DFT results

SrPb2F6 (P-62m) / DFT-HSE06 / computed least direct gap 4.59 eV / density 7.39 g/cm³ / energy above competing phases 38 meV/atom
MgGe(BO3)2 (R-3) / DFT-HSE06 / computed least direct gap 6.75 eV
LaTaF8 (Cccm) / DFT-HSE06 / computed least direct gap 7.26 eV
TlCu2GaSe4 (I-42m) / DFT-HSE06 / computed least direct gap 0.28 eV / density 6.24 g/cm³
LiI (P63/mmc) / DFT-HSE06 / computed least direct gap 5.39 eV; vs measured: LiI (NaCl structure, Fm-3m): band gap = 6.1 eV
Na2B2S5 (Cmcm) / DFT-PBE / computed least direct gap 2.24 eV
LiCaAgC4 (C2) / DFT-HSE06 / computed least direct gap 4.23 eV
Li2FeGaO4 (I-42m) / DFT-HSE06 / computed least direct gap 4.25 eV / density 3.91 g/cm³
Cs2KLiCl4 (I-42d) / r2SCAN+rVV10 / computed least direct gap 5.67 eV
CaMn2N2 (P-3m1) / r2SCAN+rVV10 / computed least direct gap 0.50 eV
vanadium pentoxide (C2/m) / DFT-r2SCAN / computed least direct gap 2.44 eV; vs measured: V2O5 (Pmmn): smallest direct gap = 2.3 eV (powder, diffuse reflectance)
Rb2MnI4 (P21/m) / r2SCAN+rVV10 / computed least direct gap 3.25 eV
ZnMn3O4 (P63mc) / r2SCAN+U / computed least direct gap 1.06 eV
cesium peroxide (Immm) / DFT-r2SCAN / computed least direct gap 2.20 eV
Lu2MnFeO6 (P21/c) / r2SCAN+U / computed least direct gap 1.27 eV
BaReO3 (Pm-3m) / DFT-r2SCAN / computed least direct gap 1.60 eV